DFT results

DFT (LDA) run on ordered CdS₀.₅Te₀.₅ in Pmn2₁, under 2 GPa pressure finished: cell volume per atom = 27.3 Å3/atom
SOGGA11 run on ordered Sc₀.₇₅Al₀.₂₅N in Pm3̄m, under 10 GPa pressure finished: cell volume per atom = 10.3 Å3/atom
DFT (r2SCAN) run on AgKO₄S in I4̄ finished: electron effective mass m* = 0.62 mₑ
TM run on BN in F-43m, +2.4% uniaxial strain along [001] finished: elastic strain energy = 7.372 meV atom⁻¹, stress along the uniaxial loading direction (positive for tension) = 17.35 GPa
PET-MAD-S 1.6 (machine-learned potential) run on Cu₂Pd₃V in P4/mmm finished: enthalpy of formation = -0.19 eV/atom
DFT (r2SCAN) run on InLuN₄Sc₂ in Pmmm finished: electron effective mass m* = 0.33 mₑ
SCAN run on F₆HfRbTl in P312, cell parameters taken from CsTlHfF₆ finished: computed band gap = 5.52 eV
hybrid DFT (HSE06) run on BaInAlGe2 in P3m1 finished: softest optical mode frequency at q = 0 (negative if unstable) = 52.33 cm^-1
hybrid DFT (HSE06) run on CGaMo₂ MAX phase in P6₃/mmc, +2% (0001) biaxial strain finished: electronic DOS in a window of about ±0.2 eV centered on the Fermi energy = 0.440 states/eV per atom, elastic strain energy = 6.625 meV atom⁻¹, average in-plane stress (σ_xx + σ_yy)/2 (tensile > 0) = 4.493 GPa
DFT (r2SCAN) run on CdNaRbSe₂ in I4̄m2 finished: enthalpy of formation = -1.13 eV/atom
hybrid DFT (HSE06) run on La₂Mg in P4/mmm finished: electronic DOS in a window of about ±0.4 eV centered on the Fermi energy = 0.999 states/eV per atom
vdW-DF2 run on LaAuGa2 in R-3m finished: bulk resistivity × MFP, basal plane = 14.62 10⁻¹⁶ Ω m², (ρλ)_c = 21.94 10⁻¹⁶ Ω m²
DFT-PBEsol run on Al₃As₂Ga₂InP₄ in C2 finished: bulk modulus B_0 = 77 GPa
PET-OMat-S (machine-learned potential) run on Ag₂HgS₄Si in I4̄2m finished: cell volume per atom = 23.0 Å3/atom
DFT (r2SCAN) run on B₃Pd in P6̄m2 finished: computed band gap = 0.00 eV
B3LYP run on CaMgSe₂ in P4/mmm, -1.5% biaxial (100) strain at constant perpendicular cell length finished: computed lowest direct bandgap = 2.752 eV
GW (G₀W₀@r2SCAN) run on CdCu₂S₂Se₂Si in Fmm2 finished: computed lowest direct bandgap = 1.411 eV
hybrid DFT (HSE06) run on HgMn₃Te₄ in P1, +3% strain along [010], no Poisson relaxation finished: highest spin moment of any atom = 4.500 μ_B
MS-PBEl run on SnV₂ in I4/mmm finished: cell volume per atom = 15.7 Å3/atom
DFT (r2SCAN) run on Ag₂BaCaZn₂ in P3̄m1 finished: density ρ = 5.685 g/cm³, nearest-neighbor distance averaged over all atoms = 2.924 Å, cell length a = 4.663 Å, lattice parameter c = 8.128 Å, mean bond length between the Zn site and its 10 nearest neighbours = 3.166 Å
DFT-PBEsol run on F₄HgSr in P4/mmm, 1/1 superlattice finished: cell volume per atom = 15.1 Å3/atom
DFT (LDA) run on Rh₃Ta in R3̄m finished: computed band gap = 0.00 eV
TASK run on Br₆InLiNa₂ in R3 (remark: doubtful) finished: hole effective mass (harmonic mean over directions) = 3.734 mₑ
DFT-PBEsol run on Cr₄N in Cmmm, under 7.5 GPa pressure finished: softest optical mode frequency at q = 0 (negative if unstable) = 67.08 cm^-1
hybrid DFT (HSE06) run on TaNbMo8 in Cmmm finished: electronic DOS in a window of about ±0.4 eV centered on the Fermi energy = 0.372 states/eV per atom, maximum phonon frequency at Γ (simulation cell) = 284.5 cm^-1
BEEF-vdW run on MoSe₄V in P6̄m2 finished: highest spin moment of any atom = 1.017 μ_B
DFT (LDA) run on Sn2Se in Cmcm, at 2 GPa (remark: without LO-TO splitting) finished: highest phonon wavenumber at q = 0 (without LO–TO splitting) = 220 cm^-1
DFT-PBEsol run on C₂Nb₄PS in P6̄m2 (remark: without LO-TO splitting) finished: highest phonon wavenumber at q = 0 (without LO–TO splitting) = 639 cm^-1
DFT (r2SCAN) run on kotulskite (PdTe) in P63/mmc finished: cell length a = 4.184 Å, lattice parameter c = 5.736 Å, density ρ = 8.938 g/cm³, nearest-neighbor distance averaged over all atoms = 2.809 Å, shortest Te–X distance (X in the first shell) = 2.809 Å, d_max from Te to its first coordination shell = 2.809 Å [measured: a = 4.152, c = 5.671 Å (NiAs-type hexagonal, powder X-ray diffraction), density 9.18 g/cm³ (kotulskite, nickeline type)]
RPA@r2SCAN run on Al₂Ru in Fm3̄m finished: enthalpy of formation = -0.30 eV/atom
DFT-PBEsol run on BeSeTe₄Zn₄ in Imm2, -1.5% (001) biaxial strain finished: cell volume per atom = 25.1 Å3/atom
SCAN+rVV10 run on AsBiSb₂Sc₄ in P2/m finished: enthalpy of formation = -1.09 eV/atom